| Compound | Symmetry | Case | Method | Remark | Result | measured |
|---|---|---|---|---|---|---|
| Hf4N3 | R3m | (11-20) surface, 8.0 Å film | DFT (r2SCAN) | - | work function 3.57 eV | - |
| chalcopyrite GaAgSe2 | I-42d | - | DFT (PBEsol) | - | volume 24.3 Å³/atom | volume = 24.42 Å³/atom (diffraction) |
| Co3Fe | Pm-3m | (111)-oriented surface, 8.0 Å film | DFT (r2SCAN) | - | mean distance to the nearest neighbour 2.468 Å; distance between the film's outermost nuclei 6.173 Å; shortest distance between two atoms 2.462 Å | - |
| TiHf2Se6 | C2/m | neutral Se vacancy (next to 1 Hf and 2 Ti), 27-atom cell | rev-vdW-DF2 | - | density of states within about 0.4 eV of the Fermi level 0.402 states/eV per atom | - |
| TaGeSi | P3212 | (0001) surface, 4.4 Å film | DFT (PBEsol) | - | surface energy 2.05 J/m2 | - |
| Rh4ZnMgO8 | F-43m | - | SevenNet-l3i5 (machine-learned potential) | - | energy of formation -1.07 eV/atom | - |
| 1T-SnSe2 | P-3m1 | - | HSEsol | - | calculated smallest direct gap 1.488 eV | smallest direct gap = 1.62 eV (CdI2 type (C6), direct transition, optical absorption) |
| Si2GeN4 | P21/m | (010) surface, 7.4 Å film | DFT (LDA) | - | electron affinity 5.00 eV | - |
| NiCo3Si2 | P2_1/m | - | PET-OMat-S (machine-learned potential) | - | volume 10.7 Å³/atom | - |
| InYN2 | I4_1/amd | (001)-oriented surface, 9.3 Å film | DFT (PBEsol) | - | mean distance to the nearest neighbour 2.285 Å; distance between the film's outermost nuclei 7.026 Å; shortest distance between two atoms 2.242 Å | - |
| wurtzite InN | - | (11-20)-oriented surface, 7.1 Å film | PET-MAD-S 1.6 (machine-learned potential) | - | surface energy 1.46 J/m2 | - |
| Al5P3As2 | Imm2 | (100)-oriented surface, 7.9 Å film | vdW-DF-cx | - | calculated band gap 1.34 eV | - |
| SnSi5C6 | P3m1 | neutral C vacancy (site 1 of 6), 48-atom cell | DFT (PBEsol) | - | mean outward shift of the defect site's first shell of neighbours 0.062 Å; largest shift of a host atom 0.111 Å | - |
| Ti2AsPCl2 | Pm | nanosheet, 2 layers | DFT (LDA) | doubtful | ionization energy 5.28 eV | - |
| InSc2YN4 | I-4m2 | neutral Sc vacancy (site 1 of 2), under -0.75% of biaxial strain in the (001) plane, 40-atom cell | DFT (r2SCAN) | doubtful: the moment doesn't fit the electron count, so bands are partly filled on this k-mesh | net spin moment of the cell 1.63 μB; largest spin moment on one atom 0.408 μB | - |
| B3 AlSb | - | - | WC | - | volume 29.1 Å³/atom | volume = 28.86 Å³/atom (diffraction) |
| NbSe2 | - | neutral Nb vacancy in a sheet, 36-atom cell | DFT (PBEsol) | - | work function 5.53 eV | - |
| Pt2SSe3 | Pm | - | DFT (LDA) | - | density of states within about 0.2 eV of the Fermi level 0.163 states/eV per atom | - |
| TaVC2 | P-6 | - | LDA (VWN) | - | density of states within about 0.4 eV of the Fermi level 0.549 states/eV per atom | - |
| GeSiO4 | Cmmm | (010)-oriented surface, 9.2 Å film | DFT (PBE) | - | ionization energy 7.50 eV | - |
| AlGaSc2O6 | R3 | - | DFT (PBE) | - | mean electron mass 0.54 m_e | - |
| Bi4Pt3La3 | I-43d | neutral La vacancy, 40-atom cell, from the pure elements | DFT (r2SCAN) | - | defect formation energy 4.75 eV | - |
| NiTiSi2 | P4/mmm | neutral Ti vacancy, 32-atom cell | PW91 | - | density of states within about 0.4 eV of the Fermi level 0.512 states/eV per atom | - |
| Ga2AlN3 | P3m1 | O substituting for N (next to 4 Ga), under +4.5% of biaxial strain in the (0001) plane ({111} on the underlying cubic axes), 1 in 12 | DFT (PBEsol) | - | lattice constant a 3.294 Å; lattice constant c 7.613 Å; mean distance from the doped site to its 4 nearest neighbours 2.052 Å; change in volume per atom 0.389 % | - |
| Sn2GeSi | P3m1 | (11-20)-oriented surface, 6.3 Å film, hydrogen-capped | DFT (r2SCAN) | - | surface energy relative to the bulk and H2 molecules 0.142 J/m² | - |
| Al2PAs | R3m | (11-20)-oriented surface, 7.9 Å film | DFT (r2SCAN) | doubtful: it includes the strain energy of another functional's geometry | surface energy 0.93 J/m2 | - |
| ReO3 | R-3m | - | MACE-MPA-0 (machine-learned potential) | - | volume 13.6 Å³/atom | ReO3 (Pm-3m): volume = 13.02 Å³/atom (diffraction) |
| GaAl3P4 | Cm | neutral P vacancy (site 2 of 4), 32-atom cell, from the pure elements | SevenNet-0 (machine-learned potential) | - | defect formation energy 3.50 eV | - |
| CrCuS2 | R3m | (11-20)-oriented surface, 6.9 Å film | DFT (PBE) | - | largest spin moment on one atom 3.359 μB | - |
| sperrylite (PtAs2) | - | Rh at the Pt position, 1 in 8 | MACE-MPA-0+D3(BJ) (machine-learned potential) | - | substitution energy 0.25 eV | - |
| Co3Mn3AsP2 | P-62m | - | revTPSS | doubtful: it includes the strain energy of another functional's geometry | energy of formation -0.53 eV/atom | - |
| MoNbS4 | P-6m2 | neutral S vacancy (next to 3 Nb), 24-atom cell, from the pure elements | PBE+D3(BJ) | - | defect formation energy 2.81 eV | - |